With r2SCAN meta-GGA, we obtain for Lu₅Sn₃ (P6₃/mcm) an elastic tensor component C44 of 48.62 GPa, a Poisson's ratio from the Hill-averaged bulk and shear moduli of 0.211, a longitudinal wave velocity of the polycrystalline aggregate of 3.820 km s⁻¹, a polycrystalline shear wave velocity of 2.311 km s⁻¹ and a Debye temperature from elastic constants of 256.2 K. Calculations on ordered ZnSe₀.₅Te₀.₅ (R3m) with Stillinger-Weber (force field) yield an elastic tensor component C44 of 28.30 GPa, a Poisson's ratio from the Hill-averaged bulk and shear moduli of 0.316, a longitudinal wave velocity of the polycrystalline aggregate of 4.722 km s⁻¹, a polycrystalline shear wave velocity of 2.447 km s⁻¹ and a Debye temperature from elastic constants of 276.6 K. With SevenNet-l3i5 (machine-learned potential), we obtain for CuCo7 (P4/mmm) an elastic tensor component C44 of 119.5 GPa. Calculations on Ti₃NbCo₈ (R3m) with MACE-MPA-0 (machine-learned potential) yield an elastic tensor component C44 of 60.45 GPa, a Poisson's ratio from the Hill-averaged bulk and shear moduli of 0.346, a longitudinal wave velocity of the polycrystalline aggregate of 6.039 km s⁻¹, a polycrystalline shear wave velocity of 2.929 km s⁻¹ and a Debye temperature from elastic constants of 421.3 K. With PET-MAD-S 1.6 (machine-learned potential), we obtain for BaSrF4 (R-3m) an elastic tensor component C44 of 32.07 GPa, a Poisson's ratio from the Hill-averaged bulk and shear moduli of 0.298, a longitudinal wave velocity of the polycrystalline aggregate of 4.812 km s⁻¹, a polycrystalline shear wave velocity of 2.579 km s⁻¹ and a Debye temperature from elastic constants of 327.3 K. Calculations on ScInAlN3 (P-3m1) with PET-OMAD-S (machine-learned potential) yield an elastic tensor component C44 of 121.3 GPa, a Poisson's ratio from the Hill-averaged bulk and shear moduli of 0.223, a longitudinal wave velocity of the polycrystalline aggregate of 8.029 km s⁻¹, a polycrystalline shear wave velocity of 4.794 km s⁻¹ and a Debye temperature from elastic constants of 718.0 K. With DFT-LDA, we obtain for B2NP (P-6m2) an elastic tensor component C44 of 10.03 GPa. Calculations on Nb₂AlCN₂ (I4mm) with SevenNet-l3i5 (machine-learned potential) yield an elastic tensor component C44 of 99.05 GPa, a Poisson's ratio from the Hill-averaged bulk and shear moduli of 0.318, a longitudinal wave velocity of the polycrystalline aggregate of 7.968 km s⁻¹, a polycrystalline shear wave velocity of 4.118 km s⁻¹ and a Debye temperature from elastic constants of 627.0 K. Calculations on LuGdO₃ (P3m1) with MACE-MPA-0 (machine-learned potential) yield an elastic tensor component C44 of 74.95 GPa, a Poisson's ratio from the Hill-averaged bulk and shear moduli of 0.388, a longitudinal wave velocity of the polycrystalline aggregate of 4.643 km s⁻¹, a polycrystalline shear wave velocity of 1.983 km s⁻¹ and a Debye temperature from elastic constants of 280.0 K. Calculations on Pb₂SnTiO₆ (Fm3̄m) with DFT (PBEsol) yield an elastic tensor component C44 of 28.61 GPa. With rev-vdW-DF2, we obtain for 1T-PtSe₂ an elastic tensor component C44 of 36.41 GPa. Calculations on Cu2TiWO6 (R3) with PET-OMAD-S (machine-learned potential) (remark: doubtful) yield an elastic tensor component C44 of 71.42 GPa, a Poisson's ratio from the Hill-averaged bulk and shear moduli of 0.368, a longitudinal wave velocity of the polycrystalline aggregate of 6.439 km s⁻¹, a polycrystalline shear wave velocity of 2.941 km s⁻¹ and a Debye temperature from elastic constants of 453.8 K. With MACE-MPA-0 (machine-learned potential), we obtain for Co₃PtSi₄ (R3) an elastic tensor component C44 of 74.35 GPa, a Poisson's ratio from the Hill-averaged bulk and shear moduli of 0.345, a longitudinal wave velocity of the polycrystalline aggregate of 6.236 km s⁻¹, a polycrystalline shear wave velocity of 3.031 km s⁻¹ and a Debye temperature from elastic constants of 446.6 K. With MACE-MPA-0 (machine-learned potential), we obtain for Fe2Co3Ni3 (P4mm) an elastic tensor component C44 of 119.0 GPa, a Poisson's ratio from the Hill-averaged bulk and shear moduli of 0.304, a longitudinal wave velocity of the polycrystalline aggregate of 5.770 km s⁻¹, a polycrystalline shear wave velocity of 3.064 km s⁻¹ and a Debye temperature from elastic constants of 455.0 K. With WC, we obtain for ZnLi (Pm3̄m) an elastic tensor component C44 of 49.40 GPa and a Poisson's ratio from the Hill-averaged bulk and shear moduli of 0.307. Calculations on PbSnS₂ (R3̄m) with DFT-LDA yield an elastic tensor component C44 of 57.41 GPa, a Poisson's ratio from the Hill-averaged bulk and shear moduli of 0.255, a longitudinal wave velocity of the polycrystalline aggregate of 4.104 km s⁻¹, a polycrystalline shear wave velocity of 2.354 km s⁻¹ and a Debye temperature from elastic constants of 270.7 K. With GFN1-xTB (tight binding), we obtain for ordered AlP₀.₅As₀.₅ (R3m) an elastic tensor component C44 of 29.41 GPa, a Poisson's ratio from the Hill-averaged bulk and shear moduli of 0.290, a HV (empirical estimate) of 5.070 GPa, a longitudinal wave velocity of the polycrystalline aggregate of 6.056 km s⁻¹, a polycrystalline shear wave velocity of 3.294 km s⁻¹ and a Debye temperature from elastic constants of 393.8 K. With DFT-LDA, we obtain for Ta (Im-3m) an elastic tensor component C44 of 80.20 GPa, a Poisson's ratio from the Hill-averaged bulk and shear moduli of 0.347, a longitudinal wave velocity of the polycrystalline aggregate of 4.315 km s⁻¹, a polycrystalline shear wave velocity of 2.087 km s⁻¹ and a Debye temperature from elastic constants of 270.0 K. In the lab, it shows a C44 of 81.8 GPa (single crystal, 298 K, adiabatic), a Poisson's ratio of 0.35 (annealed), a longitudinal speed of sound of 4.16 km/s (polycrystal), a transverse speed of sound of 2090 m/s (isotropic, derived from tabulated elastic moduli) and a Debye temperature of 228 K (resistivity). With MACE-MPA-0 (machine-learned potential), we obtain for InNO4 (P3121) an elastic tensor component C44 of 53.37 GPa, a Poisson's ratio from the Hill-averaged bulk and shear moduli of 0.292, a longitudinal wave velocity of the polycrystalline aggregate of 5.784 km s⁻¹, a polycrystalline shear wave velocity of 3.137 km s⁻¹ and a Debye temperature from elastic constants of 474.8 K. Calculations on Sc₃Zn (Pm3̄m) with DFT (PBEsol) yield an elastic tensor component C44 of 43.86 GPa, a Poisson's ratio from the Hill-averaged bulk and shear moduli of 0.254, a longitudinal wave velocity of the polycrystalline aggregate of 5.298 km s⁻¹, a polycrystalline shear wave velocity of 3.041 km s⁻¹ and a Debye temperature from elastic constants of 368.2 K. With PET-OMAD-S+D3(BJ) (machine-learned potential), we obtain for Ag₂AlGaTe₄ (I4̄) an elastic tensor component C44 of 22.76 GPa. With MACE-MPA-0 (machine-learned potential), we obtain for Al₂NP (R3̄m) an elastic tensor component C44 of 72.90 GPa, a Poisson's ratio from the Hill-averaged bulk and shear moduli of 0.361, a longitudinal wave velocity of the polycrystalline aggregate of 6.842 km s⁻¹, a polycrystalline shear wave velocity of 3.192 km s⁻¹ and a Debye temperature from elastic constants of 469.5 K. With MACE-MPA-0 (machine-learned potential), we obtain for PbAl₂HfO₆ (P4/mmm) an elastic tensor component C44 of 116.8 GPa, a Poisson's ratio from the Hill-averaged bulk and shear moduli of 0.249, a longitudinal wave velocity of the polycrystalline aggregate of 6.022 km s⁻¹, a polycrystalline shear wave velocity of 3.482 km s⁻¹ and a Debye temperature from elastic constants of 524.8 K. Calculations on In₄GaAlN₆ (P3m1) with PET-MAD-S 1.6 (machine-learned potential) yield an elastic tensor component C44 of 57.23 GPa. With MACE-MPA-0+D3(BJ) (machine-learned potential), we obtain for β-Sn₃N₄ an elastic tensor component C44 of 26.59 GPa. With DFT (PBE), we obtain for InGaSb2 (P3m1) (remark: doubtful) an elastic tensor component C44 of 18.30 GPa, a Poisson's ratio from the Hill-averaged bulk and shear moduli of 0.261, a HV (empirical estimate) of 3.386 GPa, a longitudinal wave velocity of the polycrystalline aggregate of 3.604 km s⁻¹, a polycrystalline shear wave velocity of 2.049 km s⁻¹ and a Debye temperature from elastic constants of 210.8 K. Calculations on Ni₂ZnGe (Fm3̄m) with DFT (PBEsol) yield an elastic tensor component C44 of 83.51 GPa and a Poisson's ratio from the Hill-averaged bulk and shear moduli of 0.393. Calculations on Eu₃STe₂ (P3̄m1) with SevenNet-l3i5 (machine-learned potential) yield an elastic tensor component C44 of 28.14 GPa, a Poisson's ratio from the Hill-averaged bulk and shear moduli of 0.217, a longitudinal wave velocity of the polycrystalline aggregate of 3.020 km s⁻¹, a polycrystalline shear wave velocity of 1.815 km s⁻¹ and a Debye temperature from elastic constants of 187.9 K. With PBE+D3, we obtain for SrHg (Pm3̄m) an elastic tensor component C44 of 20.28 GPa, a Poisson's ratio from the Hill-averaged bulk and shear moduli of 0.261, a longitudinal wave velocity of the polycrystalline aggregate of 2.650 km s⁻¹, a polycrystalline shear wave velocity of 1.506 km s⁻¹ and a Debye temperature from elastic constants of 158.8 K. Calculations on TiTa₅C₆ (P3̄m1) with PET-OMat-S (machine-learned potential) yield an elastic tensor component C44 of 209.9 GPa, a Poisson's ratio from the Hill-averaged bulk and shear moduli of 0.253, a longitudinal wave velocity of the polycrystalline aggregate of 6.520 km s⁻¹, a polycrystalline shear wave velocity of 3.751 km s⁻¹ and a Debye temperature from elastic constants of 556.4 K. With DFT (PBEsol), we obtain for ordered In₀.₇₅Ga₀.₂₅N (P3m1) an elastic tensor component C44 of 51.30 GPa, a Poisson's ratio from the Hill-averaged bulk and shear moduli of 0.318, a HV (empirical estimate) of 9.001 GPa, a longitudinal wave velocity of the polycrystalline aggregate of 5.746 km s⁻¹, a polycrystalline shear wave velocity of 2.971 km s⁻¹ and a Debye temperature from elastic constants of 406.5 K. Calculations on AgAuI₂ (P3m1) with PET-OMAD-S (machine-learned potential) yield an elastic tensor component C44 of 4.71 GPa, a Poisson's ratio from the Hill-averaged bulk and shear moduli of 0.430, a longitudinal wave velocity of the polycrystalline aggregate of 2.599 km s⁻¹, a polycrystalline shear wave velocity of 0.908 km s⁻¹ and a Debye temperature from elastic constants of 95.82 K.